Simulation summary

HLE16 gives Sr3In2O6 (space group I4/mmm) a computed smallest direct gap of 2.498 eV. RS-DDH gives TiGe2O6 (space group P-31m) a computed smallest direct gap of 4.191 eV. DFT-LDA gives CuGaSi2O6 (space group R3) a computed smallest direct gap of 0.719 eV. HISS predicts that tetragonal InTe (space group I4/mcm, no. 140) (+2.4% [001] uniaxial strain, lateral dimensions fixed) has a computed smallest direct gap of 0.608 eV and a median energy of the optical transitions of 3.534 eV. In the lab, unstrained InTe (I4/mcm) shows a band gap of 0.22 eV (polycrystal, optical absorption). MS2 gives BiCa$_2$NbO$_6$ (space group R3, no. 146) a computed smallest direct gap of 3.021 eV. TASK gives C$_6$H$_{10}$N$_{22}$O$_4$ (space group P$\bar{1}$, no. 2) a computed smallest direct gap of 3.438 eV. HSE gives Cl$_3$Y (space group P6$_3$/m, no. 176) a computed smallest direct gap of 5.395 eV. r²SCAN predicts that Hf$_4$O$_{11}$Sr$_4$ (space group Amm2, no. 38) (lattice fixed to that of Sr$_4$Ti$_4$O$_{11}$) has a computed smallest direct gap of 1.348 eV. DD-PBE0 gives KRbS (space group Pnma, no. 62) a computed smallest direct gap of 4.196 eV. DFT-LDA predicts that BeCd$_2$Te$_3$ (space group Cmc2$_1$, no. 36) has a computed smallest direct gap of 1.468 eV. HSE06+D3 predicts that C6H17PN2O5 (space group P-1) has a computed smallest direct gap of 6.500 eV. r²SCAN predicts that As$_3$B$_2$In$_2$P (space group Fmm2, no. 42) (remark: doubtful: the gap is so narrow that the bands may be crossed or inverted) has a computed smallest direct gap of 0.159 eV. SOGGA11 predicts that β-MoSi$_2$ (space group P6$_2$22, no. 180) (uniaxially strained by +1.5% along [0001]) (remark: doubtful: the gap is so narrow that the bands may be crossed or inverted) has a computed smallest direct gap of 0.562 eV. r2SCANh gives K2HfCu2S4 (space group C2/m) a computed smallest direct gap of 0.984 eV. HSE gives AgAsNa$_2$S$_4$ (space group I$\bar{4}$, no. 82) a computed smallest direct gap of 2.386 eV. GLLB-SC predicts that C$_{20}$H$_{14}$S$_2$ (space group P2$_1$/c, no. 14) (P = 1 GPa) has a computed smallest direct gap of 1.751 eV. GW (G0W0@r2SCAN) predicts that cubic BiInRb2Br6 (space group Fm-3m) (on the lattice of Rb2InBiI6) has a computed smallest direct gap of 3.308 eV and a median energy of the optical transitions of 6.132 eV. HSE gives CuF$_4$In (space group P$\bar{4}$3m, no. 215) (P = 4 GPa) a computed smallest direct gap of 0.649 eV. HSE gives Sc2AlBN4 (space group Pm) (on the lattice of Ga2AlBN4) a computed smallest direct gap of 3.582 eV. M06-2X predicts that Al$_2$InN$_4$Y (space group P3m1, no. 156) ((0001) in-plane biaxial strain of +1.5%) has a computed smallest direct gap of 5.148 eV. DFT-LDA predicts that Hf$_2$Lu$_2$O$_7$ (space group C2/m, no. 12) has a computed smallest direct gap of 4.204 eV. TASK gives HfS$_4$Se$_2$Zr$_2$ (space group P$\bar{3}$m1, no. 164) a computed smallest direct gap of 1.961 eV. r²SCAN gives C$_4$Ga$_4$Si (space group P6$_3$mc, no. 186) a computed smallest direct gap of 2.034 eV. GGA-PBEsol gives BaCoH$_6$Na (space group F$\bar{4}$3m, no. 216) (sheared by +2.25% between the [110] and [001] axes) a computed smallest direct gap of 1.869 eV. MN12-SX gives AsS$_2$Sb$_2$ (space group C2/m, no. 12) ((100) in-plane biaxial strain of +3%) a computed smallest direct gap of 1.018 eV. rev-vdW-DF2 gives Bi2S2Se (space group R3m) a computed smallest direct gap of 0.439 eV. HSE06+D3(BJ) predicts that GeInS$_3$ (space group P$\bar{3}$1m, no. 162) has a computed smallest direct gap of 2.820 eV. DFT-LDA gives AlCaSSb (space group R3m, no. 160) a computed smallest direct gap of 1.389 eV. HSE gives Ca3N2 (space group P63/mmc) a computed smallest direct gap of 2.388 eV. Measurements on Ca3N2 (α, anti-bixbyite, Ia-3) find a band gap of 1.55 eV. GW (G0W0@PBE) gives C$_6$H$_9$NO$_4$S (space group P2$_1$/c, no. 14) a computed smallest direct gap of 6.167 eV. r2SCAN+D3(BJ) gives C$_7$H$_5$NO$_5$ (space group P$\bar{1}$, no. 2) ((100)-plane biaxial strain: +1.6%, cell clamped out of plane) a computed smallest direct gap of 2.790 eV. PBE0 gives SrHfO3 (space group I4/mcm) (on the lattice of SrTiO3) a computed smallest direct gap of 6.911 eV. In the lab, SrHfO3 (Pnma) shows a band gap of 6.1 eV (film, spectroscopic ellipsometry).